{"compound": "Pb2STe", "space_group": "R-3m", "system": "(11-20) surface, 6.7 Å film", "method": "r2SCAN", "CBM depth below vacuum [eV]": 4.39}
{"compound": "h-BN-type MgO(0001) surface", "system": "6.3 Å thick film", "experiment": "MgO (rocksalt, Fm-3m): electron affinity 0.85 eV (300 K)", "method": "HSE06", "CBM depth below vacuum [eV]": 1.94}
{"compound": "PbSeO3", "space_group": "P21/m, No. 11", "system": "free-standing 2D crystal, 2-layer slab", "method": "HSE06@PBE", "CBM depth below vacuum [eV]": 2.46}
{"compound": "tin lead sulfide SnPbS2", "space_group": "P4/mmm, No. 123", "system": "(110) facet, 5.9 Å thick film", "method": "LAK", "CBM depth below vacuum [eV]": 2.66}
{"compound": "ferroelectric orthorhombic HfO2(100) surface", "system": "5.2 Å thick film", "experiment": "HfO2 (phase not stated): electron affinity 2.5 eV", "method": "PBEsol", "CBM depth below vacuum [eV]": 1.79}
{"compound": "Zn4SSe3(11-20) surface", "space_group": "R3m, No. 160", "system": "3.9 Å thick film", "method": "r2SCAN", "CBM depth below vacuum [eV]": 3.06}
{"compound": "GaAlAsP(010) surface", "space_group": "Cm, No. 8", "system": "5.9 Å thick film", "method": "HSE06@PBE", "CBM depth below vacuum [eV]": 4.71}
{"compound": "GaAlB2N4(11-20) surface", "space_group": "P3m1, No. 156", "system": "7.2 Å thick film", "method": "r2SCAN", "CBM depth below vacuum [eV]": 2.81}
{"compound": "aluminum nitride AlN", "space_group": "Fm-3m, No. 225", "system": "(001) facet, 8.1 Å thick film", "experiment": "AlN (wurtzite, P63mc): electron affinity 1.9 eV (298 K)", "method": "rVV10", "CBM depth below vacuum [eV]": 2.00}
{"compound": "MoSSe", "space_group": "P63mc, No. 186", "system": "free-standing 2D crystal, 5-layer slab", "method": "PBEsol", "remark": "doubtful: the k-points may have missed a band edge, or a crossing of bands", "CBM depth below vacuum [eV]": 3.63}
{"compound": "CaC2-II(010) surface", "space_group": "C2/c, No. 15", "system": "8.2 Å thick film", "method": "PBEsol", "CBM depth below vacuum [eV]": 3.39}
{"compound": "WMoTe2S2", "system": "free-standing 2D crystal", "method": "LAK", "CBM depth below vacuum [eV]": 3.61}
{"compound": "Ga6Te2Se3S", "system": "free-standing 2D crystal", "method": "PBE", "CBM depth below vacuum [eV]": 4.02}
{"compound": "Zn2PI", "system": "S incorporated on the P sublattice in a sheet, 1/9 substitution", "method": "PBE", "remark": "doubtful", "CBM depth below vacuum [eV]": 3.58}
{"compound": "Sb2Te3", "system": "free-standing 2D crystal", "method": "HSE06", "CBM depth below vacuum [eV]": 4.32}
{"compound": "double perovskite Sr2MgWO6(100) surface", "space_group": "I4/m, No. 87", "system": "11.0 Å thick film", "method": "PBEsol", "CBM depth below vacuum [eV]": 3.61}
{"compound": "SnGeSSe", "system": "free-standing 2D crystal", "method": "HSE06", "remark": "doubtful: the step to a band edge, which was taken from another method's bands, may not hold here", "CBM depth below vacuum [eV]": 3.11}
{"compound": "ZrTiSe2Te2", "system": "free-standing 2D crystal", "method": "r2SCAN", "remark": "doubtful", "CBM depth below vacuum [eV]": 5.03}
{"compound": "TiPt2Te2Se4", "system": "free-standing 2D crystal", "method": "revPBE", "remark": "doubtful", "CBM depth below vacuum [eV]": 4.21}
{"compound": "Ge4H", "system": "sheet, with Br for the outermost H", "method": "HSE06", "CBM depth below vacuum [eV]": 5.21}
{"compound": "WS2", "space_group": "P63/mmc", "system": "sheet, 2 layers", "experiment": "WS2 (R3m): electron affinity 3.62 eV (film, 1 layer, inverse photoemission with UPS)", "method": "r2SCAN", "CBM depth below vacuum [eV]": 3.94}
{"compound": "Ba2Li2CS(11-20) surface", "space_group": "P-6m2, No. 187", "system": "6.2 Å thick film", "method": "PBEsol", "CBM depth below vacuum [eV]": 2.19}
{"compound": "W2SSe3", "space_group": "P2/m, No. 10", "system": "free-standing 2D crystal, 2-layer slab", "method": "r2SCAN", "CBM depth below vacuum [eV]": 3.61}
{"compound": "Ga2SeS", "system": "free-standing 2D crystal", "method": "PBE+D3", "remark": "doubtful", "CBM depth below vacuum [eV]": 3.72}
{"compound": "lead selenide PbSe", "space_group": "Cmcm, No. 63", "system": "free-standing 2D crystal, 1-layer", "experiment": "PbSe (Fm-3m): electron affinity 4.2 eV", "method": "WC", "CBM depth below vacuum [eV]": 3.23}
{"compound": "cesium aluminum bromide CsAlBr4", "space_group": "Pnma, No. 62", "system": "(100) facet, 12.6 Å thick film", "method": "HSE06", "CBM depth below vacuum [eV]": 2.10}
{"compound": "HfSSe", "system": "sheet", "method": "PBEsol", "remark": "doubtful", "CBM depth below vacuum [eV]": 5.74}
{"compound": "AlPO4(001) surface", "space_group": "P21, No. 4", "system": "13.5 Å thick film", "method": "PBE+D3", "CBM depth below vacuum [eV]": 3.32}
{"compound": "cadmium mercury telluride CdHgTe2", "space_group": "R3m, No. 160", "system": "(11-20) facet, 7.1 Å thick film", "method": "PBE", "CBM depth below vacuum [eV]": 4.13}
{"compound": "magnesium cadmium zinc oxide MgCdZn4O6", "space_group": "Cm, No. 8", "system": "(010) facet, 10.0 Å thick film", "method": "PBE", "CBM depth below vacuum [eV]": 4.99}
{"compound": "AlNbN2Br2", "space_group": "Pm, No. 6", "system": "free-standing 2D crystal, 2-layer slab", "method": "WC", "CBM depth below vacuum [eV]": 4.56}
{"compound": "indium gallium phosphide In3GaP4", "space_group": "Cm, No. 8", "system": "(010) facet, 10.2 Å thick film", "method": "PBEsol", "CBM depth below vacuum [eV]": 4.24}